First-principles data

* ScCsO₂ [R3̄m, no. 166]: r2SCAN+rVV10 bulk modulus 106 GPa
* Au₂Os₂TiHf₂ [I4/mmm, no. 139]: r2SCAN bulk modulus 189 GPa
* Zr₃ScN₄ [Pm3̄m, no. 221]: PBEsol bulk modulus 258 GPa
* FeMn₂N₃ [C2/c, no. 15]: r2SCAN bulk modulus 182 GPa
* MgHg4SeS4 [P21]: r2SCAN+rVV10 bulk modulus 59 GPa
* SnClF₃ [I4₁/a, no. 88]: r2SCAN bulk modulus 6 GPa
* AlMg₂Ge₂P₅ [P2₁, no. 4]: r2SCAN bulk modulus 75 GPa
* Sn₄MnCd₃Ag₈Te₁₂S₄ [Pm, no. 6]: r2SCAN+rVV10 bulk modulus 47 GPa
* Al3AsS3 [P3m1]: r2SCAN+rVV10 bulk modulus 55 GPa
* Zr2O2SeS [P4/nmm]: r2SCAN+rVV10 bulk modulus 162 GPa
* Ti₈ScNi₄Mg₃O₂₄ [R3, no. 146]: r2SCAN bulk modulus 191 GPa
* YCaSi₂ [Amm2, no. 38]: r2SCAN bulk modulus 74 GPa
* Li2Ni31O32 [P-3m1]: r2SCAN+U bulk modulus 203 GPa
* Ir₄ThCsSi₄ [P4/mmm, no. 123]: r2SCAN bulk modulus 79 GPa
* PdPtIn2 [P4/mmm]: r2SCAN bulk modulus 146 GPa
* NbO-type molybdenum mononitride: PBEsol bulk modulus 338 GPa; vs experiment: MoN (P63mc): bulk modulus 345 GPa (powder, synchrotron X-ray diffraction in a diamond anvil cell)
* Ga₃Hg₂La [Cmcm, no. 63]: r2SCAN bulk modulus 64 GPa
* La2Tl [P-6m2]: r2SCAN bulk modulus 43 GPa
* Sc6N5 [C2/m]: r2SCAN bulk modulus 175 GPa
* IrOs [R3̄m, no. 166]: r2SCAN bulk modulus 404 GPa
* Rh₂TiScSbTe [P4̄m2, no. 115]: r2SCAN bulk modulus 135 GPa
* AlMgRb₂Ge₂ [Pmma, no. 51]: r2SCAN bulk modulus 25 GPa
* Ga4GeSb2Se [I-42m]: r2SCAN+rVV10 bulk modulus 58 GPa
* Y₂Ge₃S₃Br₃ [P3̄1m, no. 162]: r2SCAN bulk modulus 14 GPa
* CrB-type NiZr: r2SCAN bulk modulus 147 GPa
* Zr3Te7 [Pmmn]: r2SCAN+rVV10 bulk modulus 28 GPa
* Co₇CaSi₃ [I4/mmm, no. 139]: r2SCAN bulk modulus 149 GPa
* Ni₄CaO₈ [R3̄m, no. 166]: r2SCAN+U+rVV10 bulk modulus 110 GPa
* D019 Fe₃Ge: r2SCAN bulk modulus 143 GPa
* W₂Te₃Se [P6̄m2, no. 187]: r2SCAN+rVV10 bulk modulus 43 GPa
* V5S9 [C2/m]: r2SCAN bulk modulus 50 GPa
* TaMgLi₃O₅ [P1̄, no. 2]: r2SCAN bulk modulus 109 GPa